- ordered CaZr₀.₅Ti₀.₅O₃ (I4/m): DFT (PBE) lattice constant a 5.553 Å, lattice constant c 8.048 Å, density 4.219 g/cm³, mean distance to the nearest neighbour 2.078 Å
- MoSTe (P-3m1): vdW-DF volume 24.4 Å³ per atom
- defect chalcopyrite Al₂CdTe₄ (I4̄), -1.5% (001) biaxial strain: DFT (LDA) strain normal to the (001) plane 1.624 %
- wurtzite AlP (P6₃mc): r2SCAN0 calculated smallest direct gap 4.214 eV [experiment: AlP (F-43m): smallest direct gap = 3.6 eV (298 K)]
- ordered PbZr₀.₅Ti₀.₅O₃ (P4mm): DFT (PBEsol) lowest optical phonon at the zone centre (negative if imaginary) -33.04 cm⁻¹, mean electronic relative permittivity 6.733, long-wavelength refractive index (mean over directions) 2.595, birefringence (extraordinary less ordinary index) -0.081 [experiment: PbZr0.5Ti0.5O3 (alloy, P4mm): refractive index = 2.54 (film, ellipsometry at 633 nm); PbZr0.5Ti0.5O3 (perovskite, P4mm): electronic permittivity = 5.64 (film, spectroscopic ellipsometry)]
- In3GaSe4, sheet, +4% biaxial strain in its plane: DFT (PBEsol) (remark: doubtful) hole mass (harmonic mean over directions) 2.148 m_e
- rock-salt NaCl (Fm3̄m): HSE06@PBE calculated smallest direct gap 6.473 eV [experiment: band gap = 8.8 eV (cubic)]
- Co₂₀MoW₂C₆ (Fm3̄m): DFT (PBE) largest spin moment on one atom 0.870 μB
- ReSnSe₄ (P6̄m2), +1.6% biaxial (0001) strain at constant perpendicular cell length: rev-vdW-DF2 density of states within about 0.2 eV of the Fermi level 0.510 states/eV per atom, energy relative to the unstrained cell 5.689 meV/atom, mean in-plane stress, positive in tension 2.608 GPa
- La2YAl3O9 (P4/mmm): MACE-MPA-0 (machine-learned potential) (remark: without LO-TO splitting) top optical phonon 759 cm⁻¹
- BiRuAl2O6 (R3), at 5 GPa: SCAN density of states within about 0.2 eV of the Fermi level 0.358 states/eV per atom, spin polarisation near the Fermi level -99.94 %, largest spin moment on one atom 0.751 μB
- InSc₂N₃ (C2/m): DFT (LDA) calculated band gap 0.92 eV